Si4GeSn3 [Amm2, orthorhombic] by r2SCAN+rVV10 -> mean atomic volume 25 Å3/atom
ZrPtGa2 [Cmcm, orthorhombic] by MACE-MPA-0 (machine-learned potential) -> mean atomic volume 17 Å3/atom
MgCdHg2Te4 [P-42m] by DFT (LDA) -> mean atomic volume 33 Å3/atom
TaIr5 [Cmmm, orthorhombic] by hybrid DFT (HSE06) -> mean atomic volume 14 Å3/atom
YB2C2 [P4/mbm, tetragonal] by SCAN -> mean atomic volume 10 Å3/atom
CuO [F-43m], -1.2% uniaxial strain along [110] by hybrid DFT (HSE06) -> mean atomic volume 11 Å3/atom; vs expt.: unstrained CuO (C2/c): volume = 9.85 Å³/atom (diffraction)
Ti3GaB [Cmcm] by DFT (r2SCAN) -> mean atomic volume 15 Å3/atom
KCuH2 [I-42d, tetragonal] by PBEsol+D3(BJ) -> mean atomic volume 12 Å3/atom
NbAu5 [Cmmm, orthorhombic] by DFT (PBEsol) -> mean atomic volume 17 Å3/atom
Sc4S2TeSeH4 [C2/m] by PET-OMAD-S (machine-learned potential) -> mean atomic volume 14 Å3/atom
1T-niobium diselenide, under 8 GPa pressure by HSE06+D3(BJ) -> mean atomic volume 18 Å3/atom; vs expt.: NbSe2 (P-6m2) at ambient pressure: volume = 21.56 Å³/atom (diffraction)
zinc-blende SiGe [F-43m], at 6 GPa by WC -> mean atomic volume 20 Å3/atom
Pt2ZnAl [P4/mmm] by mBEEF -> mean atomic volume 14 Å3/atom
InAl4BP6 [P3m1] by DFT (PBEsol) -> mean atomic volume 20 Å3/atom
Nb2GaC MAX phase [P63/mmc], +0.8% biaxial strain in the (10-10) plane by GAM -> mean atomic volume 14 Å3/atom
MoNb2Al9 [Fmmm, orthorhombic] by PET-MAD-S 1.6 (machine-learned potential) -> mean atomic volume 15 Å3/atom
NbRh2Al [P4/mmm] by OFR2 -> mean atomic volume 14 Å3/atom
FeAl2 [Fddd, orthorhombic] by DFT (r2SCAN) -> mean atomic volume 13 Å3/atom
Cd3ZnSe3Te [P3m1, trigonal] by r2SCAN-L -> mean atomic volume 29 Å3/atom
CaMg5P4 [P-3m1, trigonal], (0001) in-plane biaxial strain of +2.4% by DFT (PBEsol) -> mean atomic volume 21 Å3/atom
Al4NPAs2 [P-4m2, tetragonal] by GFN1-xTB (tight binding) -> mean atomic volume 19 Å3/atom
Ga3P2Sb [Cm, monoclinic] by DFT (PBEsol) -> mean atomic volume 23 Å3/atom
BaHSI [P63mc] by r2SCAN+D3(BJ)-ATM -> mean atomic volume 33 Å3/atom
sodium bismuth sulfide (NaBiS2) [Pm, monoclinic] by r2SCAN+rVV10 -> mean atomic volume 24 Å3/atom
MgCd4Se4S [P1] by PET-OMAD-S+D3(BJ) (machine-learned potential) -> mean atomic volume 26 Å3/atom
ZnAgRhH6 [F-43m] by PET-OMAD-S (machine-learned potential) -> mean atomic volume 8 Å3/atom
MgRuSn [Pmmm, orthorhombic] by DFT (LDA) -> mean atomic volume 20 Å3/atom
CsKS [P42/mmc, tetragonal] by PBEsol+D3(BJ) -> mean atomic volume 37 Å3/atom
CoPdAgIn [Pmmm] by optB88-vdW (remark: doubtful: it relaxed to a cell whose proportions differ from the given one's by over 8%) -> mean atomic volume 16 Å3/atom
Hg5Se4Te [R3m, rhombohedral], -1.2% [0001] uniaxial strain by DFT (LDA) -> mean atomic volume 29 Å3/atom
HfPdGe [F-43m, cubic] by DFT (PBEsol) -> mean atomic volume 19 Å3/atom
vanadium monoselenide (VSe) [P63/mmc, hexagonal], -2% [0001] uniaxial strain by hybrid DFT (HSE06) (remark: not the ground state) -> mean atomic volume 19 Å3/atom; vs expt.: unstrained VSe (P63/mmc): volume = 16.59 Å³/atom (diffraction)